DFT results

When rhombohedral YInSe$_{3}$ (yttrium indium selenide) [R3m] is calculated with ensemble Monte Carlo (on r2SCAN's valleys corrected by HSE06), the electron ⟨v⟩ over the first 50 nm travelled at F = 100 kV/cm is 1.86 10⁷ cm/s and the electron v$_{d}$ (100 kV/cm) is 0.93 10⁷ cm/s.

We ran AMSET without the carriers' screening of phonons (r2SCAN's bands fitted to HSE06's, without spin-orbit coupling) on Ca₂AsBr [No. 166] (temperature: 900, bands: hse06, carriers: holes, doping: 19) and found that its AMSET-predicted Seebeck coefficient α at n$_{h}$ = 10¹⁹ cm⁻³ and T = 900 K is 592 μV/K, its maximum p-type power factor at 900 K from AMSET is 6.3 μW/(cm K²), its maximum p-type power factor along the best axis at 900 K from AMSET is 9.6 μW/(cm K²), its AMSET peak σS² along the most favorable axis divided by σS² along the least favorable axis at equal p-type doping and 900 K is 71.4 and its p-type zT_max at 900 K for an assumed κ$_{lat}$ is 0.45.

When TbNi₂Si₂ [No. 139] is calculated with r²SCAN, the atomic volume is 14.8 Å³/atom. When it is measured, the volume is 14.95 Å³/atom (diffraction).

When orthorhombic intermetallic Ho$_{2}$HgPb$_{3}$ [Amm2] is calculated with r2SCAN, from the optical spectrum, the Drude plasma frequency is 4.60 eV.